Crystal & Symmetry & Case & Method & Volume [Å^3/atom] & observed \\
\hline
AgCd2GaSe3S & Cm, No. 8 & - & DFT-PBEsol & 25 & - \\
NbV5 & P-3m1 & - & hybrid DFT (HSE06) & 14 & - \\
MgCd4ZnSe6 & P3m1 & - & DFT (r2SCAN) & 27 & - \\
NaSrInF6 & P312 & - & DFT (LDA) & 15 & - \\
RaBe2P2 & I4/mmm, No. 139 & - & hybrid DFT (HSE06) & 19 & - \\
Ca2YS3 & P-3m1 & +3% uniaxial strain along [0001] & DFT (r2SCAN) & 23 & - \\
Ir2NiAgAl4 & Cmmm, No. 65 & - & MACE-MPA-0 (machine-learned potential) & 14 & - \\
Cs2Pt3Se4 & Fmmm & - & DFT-PBEsol & 29 & - \\
Si2CN4 & Aea2 & - & DFT-PBEsol & 13 & - \\
InSbS4 & P2/m, No. 10 & -1% uniaxial strain along [010] & HSE06+D3 & 23 & - \\
AlB2-type zirconium diboride & P6/mmm, No. 191 & - & hybrid DFT (HSE06) & 10 & volume = 10.18 Å³/atom (diffraction) \\
Ti2Pt2NiCuAl2 & P-4m2 & -1% uniaxial strain along [001] & DFT-PBEsol & 14 & - \\
TaTiMo10 & P-1 & - & DFT (r2SCAN) & 16 & - \\
Nb6PtSn & Pm-3, No. 200 & - & hybrid DFT (HSE06) & 18 & - \\
In2TlAl2Sb5 & Imm2, No. 44 & at 1.5 GPa & DFT (r2SCAN) & 32 & - \\
MgZnS2 & R3m, No. 160 & - & DFT-PBEsol & 21 & - \\